Calculated properties

formula; space group; case; method; calculated band-gap energy [eV]; experiment
cubic perovskite F3MnRb; -; -; DFT (PBEsol); 2.6; -
orthorhombic InNaO6Te2; No. 61; with r2SCAN cell and atomic positions; LC-ωPBE; 9.5; -
zinc-blende GaSb; F-43m; on the r2SCAN+rVV10 structure; evGW0; 1.0; band gap = 0.81 eV (zincblende, 4 K)
Al2Ca3O12Si3 garnet; -; -; HSE06 hybrid DFT; 7.1; -